Calculated properties

rhombohedral AgCrTe<sub>2</sub> (space group #160), +1% (0001) biaxial strain
functional: r²SCAN+rVV10
cell volume per atom: 26.1 Å3/atom

orthorhombic Cs<sub>2</sub>S<sub>3</sub> (space group #36)
functional: DFT-PBE
cell volume per atom: 34.9 Å3/atom
expt.: volume = 34.21 Å³/atom (diffraction)